Computed values

compound	space group	case	method	remark	result	expt.
cubic CeLaRu₄	No. 216	at 8 GPa	GGA-PBEsol	-	a 7.420 Å; calculated density 11.11 g/cm^3; mean nearest-neighbour (NN) spacing 2.771 Å; d_min(Ru–first shell) 2.619 Å; longest Ru bond length in the first coordination shell 2.628 Å; ΔV/V -4.101 %	-
trigonal CoNiTe₂	No. 164	at 20 GPa	GGA-PBE	doubtful	a 3.805 Å	-
monoclinic W₂MoReTe₈	No. 6	+0.8% biaxial strain in the (001) plane	PBE+D3(BJ)	-	a 6.332 Å; length of lattice vector b 3.478 Å; length of lattice vector c 13.49 Å; calculated density 9.370 g/cm^3; mean nearest-neighbour (NN) spacing 2.721 Å; d_min(W–first shell) 2.675 Å	-
monoclinic Na₃ScCl₆	No. 14	-	GGA-PBE	-	a 6.785 Å; length of lattice vector b 7.206 Å; length of lattice vector c 12.13 Å; calculated density 2.203 g/cm^3; mean nearest-neighbour (NN) spacing 2.600 Å; angle between the a and c axes of the conventional cell 123.9 °	-
orthorhombic IrPtO₄	No. 65	-2% uniaxial strain along [100]	GGA-PBE	-	a 6.306 Å; length of lattice vector b 6.470 Å; length of lattice vector c 3.236 Å; calculated density 11.35 g/cm^3; mean nearest-neighbour (NN) spacing 1.978 Å; d_min(O–first shell) 1.971 Å	-
tetragonal ordered SnS₀.₂Se₀.₂Te₀.₆	No. 107	-	GGA-PBE	-	a 4.430 Å; length of lattice vector c 31.37 Å; calculated density 5.865 g/cm^3; mean nearest-neighbour (NN) spacing 2.939 Å; d_min(Se–first shell) 2.816 Å; longest Se bond length in the first coordination shell 3.321 Å	-
BCT-zinc oxide	-	-	DFT-LDA	-	a 5.457 Å; length of lattice vector c 3.214 Å; calculated density 5.647 g/cm^3; mean nearest-neighbour (NN) spacing 1.918 Å	ZnO (wurtzite, P63mc): density 5.7 g/cm³ (300 K)
monoclinic Zn₄AlVO₈	No. 10	+0.8% uniaxial strain along [001]	GGA-PBE	-	a 5.236 Å; length of lattice vector b 2.975 Å; length of lattice vector c 9.502 Å; calculated density 5.258 g/cm^3; mean nearest-neighbour (NN) spacing 1.907 Å; d_min(Al–first shell) 1.927 Å	-
hexagonal MgMn₆Sn₆	No. 191	-1% biaxial strain in the (0001) plane	GGA-PBEsol	-	a 5.309 Å; length of lattice vector c 8.837 Å; calculated density 8.208 g/cm^3; mean nearest-neighbour (NN) spacing 2.692 Å; d_min(Mn–first shell) 2.654 Å; longest Mn bond length in the first coordination shell 2.732 Å	unstrained MgMn6Sn6 (P6/mmm): a = 5.52, c = 9.043 Å (powder XRD)
IrPtSi2	Pmn21	-	GGA-PBEsol	-	a 3.543 Å; length of lattice vector b 5.424 Å; length of lattice vector c 6.023 Å; calculated density 12.73 g/cm^3; mean nearest-neighbour (NN) spacing 2.403 Å; d_min(Pt–first shell) 2.402 Å	-
trigonal ordered Ti₀.₅Zr₀.₅S₂	No. 164	+2.4% biaxial strain in the (0001) plane	r2SCAN+D3(BJ)	-	a 3.633 Å; length of lattice vector c 22.73 Å; calculated density 3.417 g/cm^3; mean nearest-neighbour (NN) spacing 2.513 Å; d_min(Zr–first shell) 2.554 Å; longest Zr bond length in the first coordination shell 2.555 Å	-
Hf3NbN4	R-3m	-	GGA-PBE	-	a 3.191 Å; length of lattice vector c 31.14 Å; calculated density 12.41 g/cm^3; mean nearest-neighbour (NN) spacing 2.243 Å; d_min(N–first shell) 2.220 Å; longest N bond length in the first coordination shell 2.271 Å	-
monoclinic PtPd₂NiSi₄	No. 6	+0.75% uniaxial strain along [010]	GGA-PBE	-	a 5.507 Å; length of lattice vector b 3.529 Å; length of lattice vector c 5.961 Å; calculated density 8.298 g/cm^3; mean nearest-neighbour (NN) spacing 2.395 Å; d_min(Si–first shell) 2.362 Å	-
Hf3ZrO8	P-4m2	at 6 GPa	r²SCAN	-	a 3.545 Å; length of lattice vector c 10.23 Å; calculated density 9.745 g/cm^3; mean nearest-neighbour (NN) spacing 2.056 Å; ⟨dNN⟩ (Zr site, 4-fold coordination) 2.065 Å	-
NbReS2Se2	R3m	-	PBE+D3(BJ)	-	a 3.314 Å; length of lattice vector c 35.12 Å; calculated density 7.474 g/cm^3; mean nearest-neighbour (NN) spacing 2.467 Å; d_min(Se–first shell) 2.532 Å; longest Se bond length in the first coordination shell 2.580 Å	-
AlN	F-43m	at 3 GPa	GGA-PBE	-	a 4.379 Å; calculated density 3.242 g/cm^3; mean nearest-neighbour (NN) spacing 1.896 Å	AlN (point group 6mm, P63mc) at ambient pressure: density 3.26 g/cm³; AlN (zincblende, F-43m) at ambient pressure: a = 4.38 Å
rhombohedral ordered InTe₀.₅S₀.₅	No. 166	-	GGA-PBEsol	-	a 4.174 Å; length of lattice vector c 20.18 Å; calculated density 6.370 g/cm^3; mean nearest-neighbour (NN) spacing 2.890 Å	-
monoclinic AuCuSn₂	No. 12	-1% uniaxial strain along [001]	GGA-PBE	-	a 22.63 Å; length of lattice vector b 4.309 Å; length of lattice vector c 5.290 Å; calculated density 9.617 g/cm^3; mean nearest-neighbour (NN) spacing 2.713 Å; d_min(Au–first shell) 2.645 Å	-
CSi3	R3m	+1.2% biaxial strain in the (0001) plane	GGA-PBE	-	a 3.446 Å; length of lattice vector c 17.64 Å; calculated density 2.643 g/cm^3; mean nearest-neighbour (NN) spacing 2.041 Å; d_min(Si–first shell) 1.924 Å; longest Si bond length in the first coordination shell 2.353 Å	-
hexagonal diamond (carbon)	-	+2% biaxial strain in the (0001) plane	GGA-PBEsol	-	a 2.548 Å; length of lattice vector c 4.158 Å; calculated density 3.413 g/cm^3; mean nearest-neighbour (NN) spacing 1.558 Å; d_min(C–first shell) 1.558 Å; longest C bond length in the first coordination shell 1.560 Å	unstrained C (P63/mmc): a = 2.518, c = 4.178 Å (polycrystal, XRD); unstrained C (lonsdaleite (hexagonal diamond), P63/mmc): density 3.51 g/cm³ (calculated density)
orthorhombic Pr₃MnZn₁₀	No. 47	-	GGA-PBE	-	a 4.144 Å; length of lattice vector b 4.402 Å; length of lattice vector c 15.76 Å	-
monoclinic Hf₅Zr₂C₇	No. 12	-	GGA-PBEsol	-	a 10.85 Å; length of lattice vector b 3.269 Å; length of lattice vector c 9.809 Å; calculated density 11.12 g/cm^3; mean nearest-neighbour (NN) spacing 2.303 Å; angle between the a and c axes of the conventional cell 95.76 °	-
orthorhombic ordered In₀.₅Al₀.₅As₀.₅P₀.₅	No. 25	-3% biaxial strain in the (001) plane	GGA-PBEsol	-	a 3.945 Å; length of lattice vector b 3.969 Å; length of lattice vector c 5.951 Å; calculated density 4.414 g/cm^3; mean nearest-neighbour (NN) spacing 2.427 Å; d_min(As–first shell) 2.437 Å	-
trigonal ordered In₁.₂₅Al₀.₇₅NP	No. 156	-	GGA-PBE	-	a 3.747 Å; length of lattice vector c 24.76 Å; calculated density 4.605 g/cm^3; mean nearest-neighbour (NN) spacing 2.219 Å; d_min(In–first shell) 2.176 Å; longest In bond length in the first coordination shell 2.466 Å	-
layered Li2MnO3	C2/m	-	DFT-LDA	-	a 4.833 Å; length of lattice vector b 8.356 Å; length of lattice vector c 4.905 Å; calculated density 4.154 g/cm^3; mean nearest-neighbour (NN) spacing 1.914 Å; angle between the a and c axes of the conventional cell 109.4 °	a = 4.938, b = 8.542, c = 5.032 Å (synchrotron powder XRD, on the paper's own axes), density 3.9 g/cm³ (monoclinic)
CdMg3O4	Pm	-	GGA-PBEsol	-	a 5.293 Å; length of lattice vector b 3.333 Å; length of lattice vector c 5.852 Å; calculated density 4.011 g/cm^3; mean nearest-neighbour (NN) spacing 1.993 Å; angle between the a and c axes of the conventional cell 90.36 °	-
V2Ni21C6	Fm-3m	-	GGA-PBE	-	a 10.34 Å	-
trigonal Ti₂ZrS₃Se₃	No. 156	+3% uniaxial strain along [1-100]	rev-vdW-DF2	-	a 3.607 Å; length of lattice vector c 17.50 Å; calculated density 4.457 g/cm^3; mean nearest-neighbour (NN) spacing 2.532 Å; d_min(Zr–first shell) 2.659 Å; longest Zr bond length in the first coordination shell 2.676 Å	-
orthorhombic PdNiSi₂	No. 26	-2% biaxial strain in the (100) plane	GGA-PBE	-	a 3.484 Å; length of lattice vector b 5.812 Å; length of lattice vector c 5.302 Å; calculated density 6.845 g/cm^3; mean nearest-neighbour (NN) spacing 2.335 Å; d_min(Pd–first shell) 2.400 Å	-
hexagonal Li₆CSe	No. 187	-	r²SCAN	doubtful	a 4.056 Å; length of lattice vector c 7.359 Å; ⟨dNN⟩ (Se site, 11-fold coordination) 2.672 Å	-
CdSO4	F-43m	at 1.5 GPa	r²SCAN	-	a 8.244 Å; calculated density 2.471 g/cm^3; mean nearest-neighbour (NN) spacing 1.567 Å; ⟨dNN⟩ (Cd site, 4-fold coordination) 2.111 Å	CdSO4 (rhombic, Pmn21) at ambient pressure: density 4.69 g/cm³
monoclinic ScAu₂FeO₄	No. 12	+1% biaxial strain in the (001) plane	r²SCAN	-	a 5.537 Å; length of lattice vector b 3.174 Å; length of lattice vector c 12.14 Å; calculated density 8.693 g/cm^3; mean nearest-neighbour (NN) spacing 2.054 Å; d_min(Fe–first shell) 2.069 Å	-